* NaTlSb2Te4 [C2/m]: PBE0@PBE calculated E_gap 1.28 eV
* ZrOTe [I-4m2, no. 119]: GGA-PBEsol formation energy per atom -1.16 eV per atom
* SnSi3 [Fmm2], +1% uniaxial strain along [001]: GGA-PBEsol first-shell Sn bond distance (max.) 2.624 Å, mean transverse normal strain -0.319 %
* TiVCN [Cm, no. 8]: MACE-MPA-0 (machine-learned potential) volume 9.3 Å³/atom
* InTe [Fm-3m]: rVV10 density of electronic states g(E) within roughly 0.2 eV on either side of the Fermi level 0.514 states/eV per atom, average Fermi velocity 9.138 10⁵ m/s
* V3NbO8 [Pmmm, no. 47]: SevenNet-0 (machine-learned potential) softest optical mode frequency at q = 0 (negative if unstable) -122.7 cm-1
* ScGe2SbSe5 [P3m1, no. 156], under biaxial strain of -2.25% in the (0001) plane, other dimensions fixed: r2SCANh calculated E_gap 0.77 eV
* GaY4Sb [R-3m, no. 166]: PET-MAD-S 1.6 (machine-learned potential) Hill-averaged shear modulus G_H 15.89 GPa, Young's modulus (Voigt–Reuss–Hill average) 43.42 GPa, single-crystal elastic constant C11 76.09 GPa, single-crystal elastic constant C12 45.68 GPa, single-crystal elastic constant C13 41.30 GPa, single-crystal elastic constant C33 77.82 GPa
* CrBa2Si2O8 [P4bm, no. 100]: GGA-PBE (remark: doubtful: the gap is so narrow that the bands may be crossed or inverted) calculated E_gap 0.03 eV
* Sn4AgFe6 [R-3m, no. 166]: GGA-PBE magnetization M 1.13 μ_B/atom
* SnVS2Se2, atomically thin sheet: rSCAN (remark: doubtful) magnetization M 0.16 μ_B/atom
* SnSi5C6 [R3, no. 146], -1.6% equibiaxial strain in (0001): PBE+D3(BJ) calculated minimum direct band gap 2.577 eV
* GaS [R-3m]: r2SCAN+D3(BJ) energy relative to the P63/mmc phase 4.83 meV/atom
* WZrLi2O6 [R3, no. 146]: PET-MAD-S 1.6 (machine-learned potential) volume 10.7 Å³/atom
* potarite (HgPd), +3% equibiaxial strain in (001): PET-OMat-S (machine-learned potential) softest optical mode frequency at q = 0 (negative if unstable) 118.1 cm-1
* GaNiSr2O5 [Ima2, no. 46]: PBE+U volume 13.8 Å³/atom
* Co6MgSi6 [P6/mmm, no. 191]: PET-OMat-S (machine-learned potential) Hill-averaged shear modulus G_H 105.4 GPa, Young's modulus (Voigt–Reuss–Hill average) 265.5 GPa, single-crystal elastic constant C11 305.2 GPa, single-crystal elastic constant C12 104.7 GPa, single-crystal elastic constant C13 97.86 GPa, single-crystal elastic constant C33 467.6 GPa
* Pt3S2Se4 [C2/m, no. 12], -1.6% equibiaxial strain in (001): PBE+D3(BJ) (remark: without LO-TO splitting) highest optical phonon frequency at Γ 320 cm-1
* AlGaSb2 [P-4m2, no. 115], +2% axial strain in the [110] direction: GGA-PBE unit cell dimension a 4.433 Å, c 6.173 Å, density 4.660 g/cc, average nearest-neighbor distance 2.700 Å, distance from gallium to the closest atom in its first coordination shell 2.701 Å, first-shell Ga bond distance (max.) 2.701 Å
* NiPtMn [P3m1, no. 156]: PET-OMat-S (machine-learned potential) (remark: not the ground state) softest optical mode frequency at q = 0 (negative if unstable) 75.44 cm-1
* alpha-SnS [Pnma]: HSE06 calculated minimum direct band gap 1.507 eV [experiment: smallest direct gap 1.28 eV (orthorhombic puckered-layer (Pmcn), 300 K, polarized reflection/transmission)]
* WN [P63/mmc]: LDA volume 9.7 Å³/atom [experiment: WN (P-6m2): volume 10.23 Å³/atom (diffraction)]
* TiZrN2 [P-6m2, no. 187]: GGA-PBEsol density of electronic states g(E) within roughly 0.2 eV on either side of the Fermi level 0.669 states/eV per atom, average Fermi velocity 2.617 10⁵ m/s, spin polarization near the Fermi level 15.43 %, largest on-site spin moment 0.320 Bohr magnetons
* WLiCsO4 [F-43m, no. 216]: GGA-PBE Hill-averaged shear modulus G_H 12.28 GPa, Young's modulus (Voigt–Reuss–Hill average) 32.67 GPa, single-crystal elastic constant C11 40.80 GPa, single-crystal elastic constant C12 27.65 GPa, single-crystal elastic constant C44 18.64 GPa
* Al2O3 [Pna21], -1% biaxial strain in the (001) plane: r2SCAN+D3(BJ)-ATM CBM effective mass 0.40 m_0
* Zn2MgO3 [Imm2, no. 44], uniaxial strain ∥ [010]: +2%, transverse dimensions constant: vdW-DF direction-averaged hole mass m_h (harmonic mean) 0.746 m_0
* GaInY2O6 [P-6m2, no. 187]: MS2 (remark: doubtful: it includes the strain energy of another functional's geometry) formation energy per atom -2.71 eV per atom
* YSi2TaO8 [I-4m2, no. 119]: GGA-PBE CBM effective mass 1.89 m_0
* CuZnSi [P-62m, no. 189], constrained to the ScCuSi lattice: WC density of electronic states g(E) within roughly 0.2 eV on either side of the Fermi level 0.414 states/eV per atom
* In3P2As [P63mc]: r2SCAN+rVV10 direction-averaged hole mass m_h (harmonic mean) 0.167 m_0
* α-B2O3 [P3_121, no. 152]: HSE06@PBE calculated E_gap 8.52 eV [experiment: band gap 9.0 eV (α, hexagonal)]
* HfSi3O8 [C222]: GGA-PBEsol (remark: doubtful) CBM effective mass 0.46 m_0